compound; symmetry; case; theory; volume [Å³/atom]; experimental value
HfNiGeSi; Pm; biaxial ε∥ = -2.4%, (001) plane; DFT-PBE; 15.4; -
NaPb; P4/mmm; -; PET-MAD-S 1.6 (machine-learned potential); 27.7; NaPb (I41/acd): volume = 31.04 Å³/atom (diffraction)
ordered Ta₀.₅Nb₀.₅P; P3m1; -; DFT (LDA); 18.5; -
ReMn₅Pt₂; Amm2; under uniaxial strain of -2.4% in the [001] direction; MACE-MPA-0 (machine-learned potential); 13.5; -
Ni₃Cu₃Sn₂; R3̄m; at p = 5 GPa; DFT-PBE; 13.3; -
indium sesquioxide; Pnma; -; SevenNet-0 (machine-learned potential); 12.9; In2O3 (R-3c): volume = 12.61 Å³/atom (diffraction)
wurtzite cuprous chloride; P6₃mc; -; PBEsol+D3(BJ); 18.2; volume = 21.25 Å³/atom (diffraction)
Cd₃In₂SnO₈; Cm; -; DFT (LDA); 13.8; -
CrWB₄; P6̄m2; -; DFT-PBE; 8.6; -
ordered W₀.₅Mo₀.₅O₃; P4/mmm; at p = 7.5 GPa; DFT (r2SCAN); 13.3; -
Al₂B₂N₃Sb; Amm2; -; PET-OMAD-S (machine-learned potential); 14.2; -
molybdenum monoboride; I4₁/amd; under uniaxial strain of -1% in the [110] direction; DFT-PBEsol; 10.1; unstrained MoB (I41/amd): volume = 10.23 Å³/atom (diffraction)
elpasolite cesium lithium lanthanum bromide; -; -; DFT (r2SCAN); 36.3; -
Nb₃VO₈; Cmmm; -; DFT (r2SCAN); 11.5; -
cubic BZO; -; biaxial ε∥ = +2%, (111) plane; PET-MAD-S 1.6 (machine-learned potential); 15.2; unstrained BaZrO3 (Pm-3m): volume = 14.73 Å³/atom (diffraction)
TiTaC₂; Pmmn; under uniaxial strain of +0.8% in the [100] direction; r2SCAN+SOC; 10.7; -
trigonal tellurium; P3₂21; under uniaxial strain of +1.6% in the [112̄0] direction; DFT-PBEsol; 31.9; unstrained Te (P3121): volume = 34.00 Å³/atom (diffraction)
PtZnSeTe; P4/mmm; -1.2% uniaxial strain along [110]; DFT-PBEsol; 19.7; -
t-zirconium oxide; -; under uniaxial strain of -1.6% in the [100] direction; rigid-ion Morse (force field); 10.9; unstrained ZrO2 (P42/nmc): volume = 11.16 Å³/atom (diffraction)
Cr₆Ir₇In₈Al₈; Fmm2; -; DFT-PBE; 17.6; -
Hg4MgSeTe4; I-4; +0.75% uniaxial strain along [110]; MACE-MPA-0 (machine-learned potential); 35.4; -
L11 PtCu; R3̄m; -; MS2; 13.3; -
NiCu₂; Fm3̄m; -; PET-OMat-S (machine-learned potential); 13.6; -
CuHgSBr; Pmma; +2% biaxial strain in the (100) plane; DFT-PBE; 25.5; unstrained CuHgSBr (Pmma): volume = 23.77 Å³/atom (diffraction)
Pb2TiSiO6; P4/mmm; -; SevenNet-l3i5 (machine-learned potential); 11.5; -
Pb₃Ti₂SnO₉; Pm; biaxial ε∥ = +0.75%, (001) plane; DFT-PBEsol; 13.0; -
cubic perovskite cesium lead tribromide; -; -; DFT-PBEsol; 40.5; volume = 40.45 Å³/atom (diffraction)
Cu3Au-type PdCu₃; -; -; PET-OMat-S (machine-learned potential); 12.8; volume = 12.56 Å³/atom (diffraction)
ordered MgS₀.₅Se₀.₅; P3m1; -; DFT-PBEsol; 24.3; -
SnCN2H5Br3; Amm2; -; DFT-PBEsol; 17.4; -
Na2NBr; P-6m2; -; DFT (LDA); 19.2; -
HoFe₂Ga₃; Cmcm; -; DFT-PBE; 16.2; -